Simulation summary

SevenNet-l3i5 (machine-learned potential) gives B2 MgAg (Pm-3m, #221) a GH of 13.23 GPa, a modulus of elasticity (Hill average) of 37.07 GPa, a C11 of 69.67 GPa, a C12 of 59.04 GPa and a C44 of 23.94 GPa. When it is measured, the C11 is 83.8 GPa (single crystal, 300 K, ultrasonic pulse-echo), the C12 is 56 GPa (B2, single crystal, 298 K) and the C44 is 47.55 GPa (single crystal, 300 K, ultrasonic pulse-echo).
DFT (PBEsol) gives rutile SnO2(100) surface (P4_2/mnm, #136) (film thickness 11.9 Å) an E_vac − E_CBM of 6.53 eV. Measurements on SnO2 (P42/mnm) find an electron affinity of 4.8 eV.
PBE+D3(BJ) gives an ultrathin sheet of SnPtSe4 (C2/m, #12) (1-layer slab) a formation energy of -0.26 eV/atom.
PW91 gives ZrTi2N3 (P-3m1, #164) a density of electronic states g(E) within roughly 0.4 eV on either side of the Fermi level of 0.378 states/eV per atom.
DFT (PBE) gives Hf3TiCN3(110) surface (P4mm, #99) (film thickness 9.0 Å) a WF of 2.52 eV.
DFT (PBEsol) gives the (100) surface of SnGeSiN4 (P21/m) (14.2 Å film) an ionization potential of 5.03 eV.
DFT (r2SCAN) gives Th2Co3Au (P-6m2, #187) a magnetization M of 0.60 Bohr magnetons per atom.
LAK gives an ultrathin sheet of α-GeSe (Pnma, #62) (4 monolayers) an ionization potential of 4.67 eV. In experiments on GeSe (orthorhombic (GeS-type, Pnma)), the ionisation energy is 5.47 eV (photoemission).
DFT (PBE) gives B1 CaS a cell volume per atom of 23.4 Å3/atom. In experiments on it, the volume is 23.03 Å³/atom (diffraction).
optB88-vdW gives a Zn-for-Ga substitution (site 1 of 2) in InGaSe2 (P3m1, #156) (on 1 of 8 sublattice sites) a calculated energy of the lowest unoccupied state relative to the highest occupied state of 0.000 eV.
hybrid DFT (HSE06) predicts that monoclinic CaC2-II(010) surface (film thickness 8.2 Å) has a calculated energy band gap of 3.43 eV.
mBJ predicts that a S-for-O substitution (next to 6 Mg) in Mg3ZnO4 (Pm-3m, #221) (on 1 of 16 sublattice sites) has a calculated largest Eg near the Fermi energy of 3.904 eV and a calculated energy of the lowest unoccupied state relative to the highest occupied state of 3.904 eV.
DFT (PBEsol) predicts that BeCo(110) surface (Pm-3m, #221) (film thickness 14.5 Å) has a WF of 5.07 eV.
DFT (r2SCAN) predicts that In3Ga3Al2P8 (C2, #5) (remark: doubtful: it includes the strain energy of another functional's geometry) has a mixing energy relative to Ga3AlP4 and In3AlP4 in the Pmm2 structure of 8.973 meV/atom.
PW91 gives L21 TiCo2Mn(110) surface (film thickness 6.2 Å) a WF of 4.53 eV.
DFT-LDA predicts that FeB-type TiSi(010) surface (film thickness 9.1 Å) has a WF of 3.92 eV.